Na2C2 (Immm): calculated and measured properties

Volume: calculated: DFT (PBE) 18.08 Å³/atom; LAK 17.25 Å³/atom; PET-MAD-S 1.6 (machine-learned potential) 17.86 Å³/atom; r²SCAN+D3(BJ) 17.2 Å³/atom; BEEF-vdW 18.11 Å³/atom; DFT-LDA 16.43 Å³/atom; DFT (PBEsol) 17.49 Å³/atom; MACE-MPA-0+D3(BJ) (machine-learned potential) 17.2 Å³/atom; PBE+D3(BJ) 17.43 Å³/atom; PET-OMat-S (machine-learned potential) 18.12 Å³/atom; MS1 17.55 Å³/atom; HSE06 hybrid DFT 17.78 Å³/atom; WC 17.56 Å³/atom; r2SCAN meta-GGA 17.59 Å³/atom | measured: 18.05 Å³/atom (diffraction)